Calculated properties

- ilmenite-type TiMgO3, Cr incorporated on the Ti sublattice (CrTi), 1 in 8: r2SCAN ΔE_sub 4.05 eV
- Cu2SnCl6, neutral Sn vacancy in a sheet, 36-atom cell: HSE06 electron affinity 5.94 eV
- Ba5Bi2OSe in P4/mmm, Sb substituting for Se, 1 in 4: SCAN (remark: doubtful: it includes the strain energy of another functional's geometry) ΔE_sub 2.47 eV
- YbBr2 in Pbcn: PBEsol cell volume per atom 31.4 Å^3/atom; vs experiment: YbBr2 (Pnnm): volume 33.46 Å³/atom (diffraction)
- MgScPtAu in F-43m: HSE06 (remark: doubtful: it includes the strain energy of another functional's geometry) formation energy per atom -0.96 eV atom⁻¹
- MgPd2Ag6 in C2/m: r2SCAN smallest interatomic separation 2.800 Å
- Al3Co3Ti2 in P4mm, no. 99, neutral Co vacancy (VCo) (next to 2 Al, 6 Co and 4 Ti), 32-atom cell: PBEsol DOS within ~0.4 eV of E_F 0.680 states/eV per atom
- GaY3Se2(010) slab in Immm, no. 71, 11.5 Å film: r2SCAN+rVV10 DOS within ~0.2 eV of E_F 0.277 states/eV per atom
- CrAl in Pnma, neutral Cr vacancy (next to 10 Al and 4 Cr), 32-atom cell: PBEsol (remark: doubtful) mean outward displacement of first-shell atoms from the defect site -0.017 Å, largest displacement magnitude among host-lattice atoms 0.335 Å
- Hg2Cd2SSe3(11-20) slab in P3m1, no. 156, 10.7 Å film: HSE06 electron affinity 4.37 eV
- AuPd2Si4(11-20) slab in R-3m, no. 166, 9.7 Å film: r2SCAN work function Φ 4.59 eV
- ordered Zr0.5Ti0.5Mn2(10-10) slab in P-3m1, no. 164, 8.3 Å film: HSE06 (remark: doubtful: it includes the strain energy of another functional's geometry) specific surface energy 2.49 J/m^2